compound; symmetry; system; theory; remark; result; experiment
Ga2Al3N2As3; #8; -; PET-OMat-S (machine-learned potential); -; "shear modulus (Hill average) 51.73 GPa; Young's modulus (Hill average) 129.2 GPa; Poisson's ratio (Hill average) 0.249; longitudinal speed of sound in a polycrystal 5.929 km/s; transverse speed of sound in a polycrystal 3.427 km/s; elastic Debye temperature 433.5 K"; -
NaCl-type SnS; -; -; SCAN; -; "shear modulus (Hill average) 33.88 GPa; Young's modulus (Hill average) 85.27 GPa; elastic constant C11 144.5 GPa; elastic constant C12 15.97 GPa; elastic constant C44 21.43 GPa; Poisson's ratio (Hill average) 0.258"; SnS (Pnma): shear modulus 23.1 GPa (at room temperature, from the speeds of sound, on a sintered polycrystal), Young's modulus 39.6 GPa (ultrasonic pulse echo), Poisson's ratio 0.37 (ultrasonic pulse echo)
SiGe; P63mc; on the lattice of SiSn; LDA; -; "shear modulus (Hill average) 41.84 GPa; Young's modulus (Hill average) 77.62 GPa; elastic constant C11 81.44 GPa; elastic constant C12 -6.31 GPa; elastic constant C13 -8.72 GPa; elastic constant C33 88.05 GPa"; -
TiTaMo; #74; -; EAM (force field); -; "shear modulus (Hill average) 67.46 GPa; Young's modulus (Hill average) 180.6 GPa; Poisson's ratio (Hill average) 0.339; longitudinal speed of sound in a polycrystal 5.213 km/s; transverse speed of sound in a polycrystal 2.576 km/s; elastic Debye temperature 330.5 K"; -
Ga2PAs; #156; -; PET-OMAD-S (machine-learned potential); -; "shear modulus (Hill average) 40.30 GPa; Young's modulus (Hill average) 101.5 GPa; elastic constant C11 131.2 GPa; elastic constant C12 50.96 GPa; elastic constant C13 29.47 GPa; elastic constant C33 148.9 GPa"; -
La2YAlO6; #6; -; SevenNet-l3i5 (machine-learned potential); -; "shear modulus (Hill average) 27.46 GPa; Young's modulus (Hill average) 73.69 GPa"; -
YLuSi2O7; #5; -; SevenNet-0 (machine-learned potential); -; "shear modulus (Hill average) 59.73 GPa; Young's modulus (Hill average) 157.1 GPa; Poisson's ratio (Hill average) 0.315; longitudinal speed of sound in a polycrystal 6.655 km/s; transverse speed of sound in a polycrystal 3.457 km/s; elastic Debye temperature 489.3 K"; -
Ag2In2TeSe3; Fmm2; -; PBEsol; -; "shear modulus (Hill average) 14.14 GPa; Young's modulus (Hill average) 38.84 GPa; Poisson's ratio (Hill average) 0.374; longitudinal speed of sound in a polycrystal 3.454 km/s; transverse speed of sound in a polycrystal 1.551 km/s; elastic Debye temperature 170.3 K"; -
CdZn4S5; #119; -; Stillinger-Weber (force field); -; "shear modulus (Hill average) 26.20 GPa; Young's modulus (Hill average) 70.43 GPa; elastic constant C11 121.0 GPa; elastic constant C12 49.10 GPa; elastic constant C13 58.21 GPa; elastic constant C33 104.3 GPa"; -
MgCd2Zn3O6; #8; -; MACE-MPA-0 (machine-learned potential); -; "shear modulus (Hill average) 30.05 GPa; Young's modulus (Hill average) 82.32 GPa; Poisson's ratio (Hill average) 0.370; longitudinal speed of sound in a polycrystal 5.172 km/s; transverse speed of sound in a polycrystal 2.352 km/s; elastic Debye temperature 329.2 K"; -
BaGe2P2; #139; -; PET-MAD-S 1.6 (machine-learned potential); -; "shear modulus (Hill average) 5.89 GPa; Young's modulus (Hill average) 16.87 GPa; elastic constant C11 63.28 GPa; elastic constant C12 45.16 GPa; elastic constant C13 25.02 GPa; elastic constant C33 61.31 GPa"; -
B2NP; #187; -; MACE-MPA-0+D3(BJ) (machine-learned potential); -; "shear modulus (Hill average) 49.86 GPa; Young's modulus (Hill average) 132.9 GPa; elastic constant C11 481.2 GPa; elastic constant C12 303.4 GPa; elastic constant C13 -13.71 GPa; elastic constant C33 113.7 GPa"; -
Al5N2PAs2; #160; -; PBE; -; "shear modulus (Hill average) 26.83 GPa; Young's modulus (Hill average) 73.30 GPa; elastic constant C11 114.4 GPa; elastic constant C12 83.77 GPa; elastic constant C13 57.74 GPa; elastic constant C33 204.6 GPa"; -
In2ScAlO4; #164; -; PBE; doubtful; "shear modulus (Hill average) 62.36 GPa; Young's modulus (Hill average) 160.4 GPa; elastic constant C11 217.4 GPa; elastic constant C12 89.31 GPa; elastic constant C13 43.88 GPa; elastic constant C33 346.8 GPa"; -
TiMo3; Pm-3n; -; MACE-MPA-0 (machine-learned potential); -; "shear modulus (Hill average) 32.20 GPa; Young's modulus (Hill average) 91.88 GPa; elastic constant C11 351.8 GPa; elastic constant C12 138.4 GPa; elastic constant C44 10.01 GPa"; -
In4Sb3P; P-43m; -; LDA; -; "shear modulus (Hill average) 23.51 GPa; Young's modulus (Hill average) 61.16 GPa; elastic constant C11 72.44 GPa; elastic constant C12 40.52 GPa; elastic constant C44 30.48 GPa; Poisson's ratio (Hill average) 0.301"; -